HSE06 gives the (010) InGa3AlP5 surface (Cm) (5.9-Å-thick slab) a calculated smallest direct gap of 1.411 eV.

HSE06 gives Cd2Zn3S5 (Cm) a calculated smallest direct gap of 2.636 eV.

HSE06 predicts that the (001) TlTaSe3 surface (Pnma) (22.1-Å-thick slab) has a calculated smallest direct gap of 0.985 eV.

HSEsol+SOC predicts that Mg2Zn3Se4Te (R3m) has a calculated smallest direct gap of 1.119 eV and a hole mass (harmonic mean over directions) of 0.400 m_e.

HISS predicts that the (11-20) surface of CaHgBr2 (R-3m) (4.1 Å film) has a calculated smallest direct gap of 3.908 eV.

r2SCAN+D4 gives a sheet of UB2O6 (C2/c) (1-layer slab) a calculated smallest direct gap of 2.925 eV.

HSE06 gives TlO4Br (Pnma) a calculated smallest direct gap of 4.773 eV.

evGW0@PBEsol gives a sheet of tetragonal BiOBr (1-layer slab) a calculated smallest direct gap of 5.032 eV. In the lab, bulk BiOBr (P4/nmm) shows a smallest direct gap of 3.0 eV (293 K, optical absorption).

MGGAC gives Li6S2Se (I4/mmm) a calculated smallest direct gap of 4.452 eV.

LDA predicts that KLiS (P63/mmc) has a calculated smallest direct gap of 2.508 eV.

HISS+SOC gives the (100) Pb7S2Se2Te3 surface (P-1) (8.9-Å-thick slab) a calculated smallest direct gap of 0.605 eV.

HSE06 predicts that a (0001) film of Ge3N4 (about 8 Å thick, with P for the outermost N) has a calculated smallest direct gap of 2.171 eV.

PBEsol predicts that Ra2SrPo3 (P-3m1) has a calculated smallest direct gap of 1.462 eV.

HSE06 gives the (001) Hf2TiO6 surface (P42/mnm) (9.4-Å-thick slab) a calculated smallest direct gap of 4.498 eV.

rev-vdW-DF2 gives Bi4Sb2SeTe8 (Cm) a calculated smallest direct gap of 0.238 eV.

HSE06 predicts that the (010) La2ZnTiO6 surface (P21/c) (8.4-Å-thick slab) has a calculated smallest direct gap of 4.764 eV. In the lab, bulk La2ZnTiO6 (P21/c) shows a band gap of 3.9 eV (powder, diffuse reflectance).

HSE06 predicts that the (100) CsNaPo surface (P4/nmm) (5.4-Å-thick slab) has a calculated smallest direct gap of 2.031 eV.

LDA predicts that the (001) BiInSe3 surface (Pnma) (13.5-Å-thick slab) has a calculated smallest direct gap of 1.271 eV.

r2SCAN+SOC predicts that the (100) surface of Ba2TiSe4 (I4/mmm) (9.8 Å film) has a calculated smallest direct gap of 0.581 eV.

HSE06 predicts that the (110) Cs2LuAgF6 surface (Fm-3m) (9.7-Å-thick slab) has a calculated smallest direct gap of 4.393 eV.

HSEsol predicts that the (10-10) surface of CaAgBi (P63mc) (8.3 Å film) has a calculated smallest direct gap of 0.406 eV.

WC gives the (001) BaAuBiSe3 surface (P21/m) (9.1-Å-thick slab) a calculated smallest direct gap of 1.133 eV.

HISS gives the (001) NaAlSe2 surface (C2/m) (5.6-Å-thick slab) a calculated smallest direct gap of 3.634 eV.

BLYP predicts that the (0001) hexagonal LaH3O3 surface (9.5-Å-thick slab) has a calculated smallest direct gap of 4.308 eV.